Simulation summary

crystal	space group	case	theory	remark	result	expt.
rhombohedral In<sub>2</sub>PSb	R-3m	-	WC+SOC	doubtful	average Fermi velocity 9.696 10⁵ m/s	-
rhombohedral Fe<sub>2</sub>OS	R-3m	cell parameters taken from Co<sub>2</sub>OS	SCAN	-	average Fermi velocity 1.585 10⁵ m/s; maximum local spin moment 3.289 μB	-
L21 Co<sub>2</sub>FeAl	-	-	PBE+rVV10L	-	average Fermi velocity 6.402 10⁵ m/s; maximum local spin moment 2.749 μB	CoFe0.5Al0.5 (Pm-3m): ordered moment 2.68 μB (film, 10 nm, for Fe, 300 K, XMCD sum rules)
hexagonal mercury (Hg)	P6/mmm	+0.8% [0001] uniaxial strain	PBE+D3	-	average Fermi velocity 10.10 10⁵ m/s	-
CoAgZn2	P4/mmm	-	PW91	-	average Fermi velocity 4.678 10⁵ m/s	-
orthorhombic silver arsenide (Ag<sub>3</sub>As)	Pmm2	-	LDA	doubtful	average Fermi velocity 7.729 10⁵ m/s	-
cubic NiCu	Pm-3m	-	LAK	-	average Fermi velocity 3.321 10⁵ m/s; maximum local spin moment 0.457 μB	-
tetragonal EuCa	P4/mmm	-	PBE	not the ground state	average Fermi velocity 2.335 10⁵ m/s; maximum local spin moment 6.895 μB	-
rock-salt ZrN	Fm-3m	-	TPSS	doubtful	average Fermi velocity 10.20 10⁵ m/s	-
cubic WMn<sub>2</sub>Sn	Fm-3m	under biaxial strain of +3.6% in the (001) plane	r2SCAN	-	average Fermi velocity 2.730 10⁵ m/s; energy relative to the unstrained structure 46.48 meV/atom; direction-averaged in-plane stress σ<sub>ip</sub> (positive for tension) 14.27 GPa	-
orthorhombic TaNbAsP	Imm2	under biaxial strain of +1.5% in the (001) plane	PBEsol	-	average Fermi velocity 3.354 10⁵ m/s	-
orthorhombic Pt<sub>3</sub>Ag	Cmmm	-0.5% [001] uniaxial strain	PBEsol	doubtful	average Fermi velocity 4.615 10⁵ m/s	-
L12 MnNi<sub>3</sub>	Pm-3m	-	PBE	doubtful	average Fermi velocity 2.637 10⁵ m/s	-
L12 AuCu3	Pm-3m	-0.8% biaxial strain in the (001) plane	r2SCAN	doubtful	average Fermi velocity 8.747 10⁵ m/s	-
tetragonal hafnium dihydride (HfH<sub>2</sub>)	I4/mmm	cell parameters taken from TiH<sub>2</sub>	PBE	doubtful	average Fermi velocity 4.044 10⁵ m/s	-
trigonal AlBNSb	P3m1	-	LDA	doubtful	average Fermi velocity 8.994 10⁵ m/s	-